Calculated properties

| Compound | Symmetry | System | experiment | Method | Remark | Maximum zone-center phonon frequency (no LO-TO splitting) [1/cm] |
|---|---|---|---|---|---|---|
| HgZnSSe | R3m | -2.4% uniaxial strain along [0001] | - | DFT (PBEsol) | without LO-TO splitting | 275 |
| WMo3S8 | P-6m2 | - | - | PBE+D3(BJ) | without LO-TO splitting | 469 |
| ferroelectric LN | R3c | - | LiNbO3 (R-3): highest zone-centre phonon = 738 cm⁻¹ (powder, Raman scattering) | DFT (PBEsol) | without LO-TO splitting | 877 |
| PbSrFeBiO6 | F-43m | - | - | CHGNet 0.3.0 (machine-learned potential) | not the ground state; without LO-TO splitting | 604 |
| Ba2ZrTiO6 | P4mm | lattice fixed to that of Pb2ZrTiO6 | - | DFT (PBE) | without LO-TO splitting | 739 |
| ZrSi3C2Ge2 | Pm | - | - | SevenNet-l3i5 (machine-learned potential) | without LO-TO splitting | 815 |
| MoSe2 | - | sheet, +1.5% biaxial strain in its plane | - | PET-OMAD-S (machine-learned potential) | without LO-TO splitting | 350 |
| B2 PdAl | Pm-3m | at 20 GPa | - | DFT (PBEsol) | without LO-TO splitting | 298 |
| GaAl2AsSb2 | Imm2 | - | - | MACE-MPA-0 (machine-learned potential) | without LO-TO splitting | 316 |
| Ge8S2Se3Te3 | Pmm2 | - | - | SevenNet-0 (machine-learned potential) | without LO-TO splitting | 238 |
| ferroelectric orthorhombic hafnium dioxide | - | +0.8% strain applied along the [100] axis | unstrained HfO2 (P21/c): highest zone-centre phonon = 773 cm⁻¹ (Raman scattering) | PET-OMat-S (machine-learned potential) | without LO-TO splitting | 719 |
| Pb3SeTe2 | P-3m1 | - | - | DFT (PBEsol) | without LO-TO splitting | 130 |
| KAs4O6I | P6/mmm | - | - | DFT (PBEsol) | without LO-TO splitting | 760 |
| LaScSb4 | Amm2 | - | - | PET-OMat-S (machine-learned potential) | without LO-TO splitting | 164 |
| Ba2PbSnO6 | P4/mmm | - | - | SevenNet-0 (machine-learned potential) | without LO-TO splitting | 640 |
| In6P5As | C222 | -2.4% biaxial strain in the (001) plane | - | DFT (PBE) | without LO-TO splitting | 325 |
| Ga2PSb | R3m | lattice fixed to that of In2PSb | - | MACE-MPA-0 (machine-learned potential) | without LO-TO splitting | 262 |
| Mg5S2Se2Te | R3m | - | - | PET-OMat-S (machine-learned potential) | without LO-TO splitting | 374 |
| VTa2N3 | P-6m2 | - | - | DFT (PBE) | without LO-TO splitting | 618 |
| Pb2SSe | R-3m | +1.5% (0001) biaxial strain | - | DFT (PBEsol) | without LO-TO splitting | 185 |
| ScCu2GaO4 | P-3m1 | - | - | MACE-MPA-0 (machine-learned potential) | without LO-TO splitting | 680 |
| GaBP2 | P3m1 | +2% (0001) biaxial strain | - | DFT-LDA | without LO-TO splitting | 715 |
| Cd2HgS3 | Imm2 | -2.25% biaxial strain in the (001) plane, other dimensions held | - | DFT (PBEsol) | without LO-TO splitting | 312 |
| Rb2CuAsCl6 | P-3m1 | - | - | PET-OMat-S (machine-learned potential) | without LO-TO splitting | 248 |